First-principles data

monoclinic AgIn2Po3I in Cm | r2SCAN | r²SCAN energy gap without spin-orbit interaction: 0.28 eV
rhombohedral AgAlS2 in R3m | r2SCAN | r²SCAN energy gap without spin-orbit interaction: 2.17 eV [experiment: AgAlS2 (I-42d): band gap = 3.13 eV (single crystal, room-temperature gap)]
triclinic C18H14F4I2N2S2 in P-1 | r2SCAN | r²SCAN energy gap without spin-orbit interaction: 3.70 eV
monoclinic C6H4ClN3O4 in P2_1 | r2SCAN | r²SCAN energy gap without spin-orbit interaction: 2.21 eV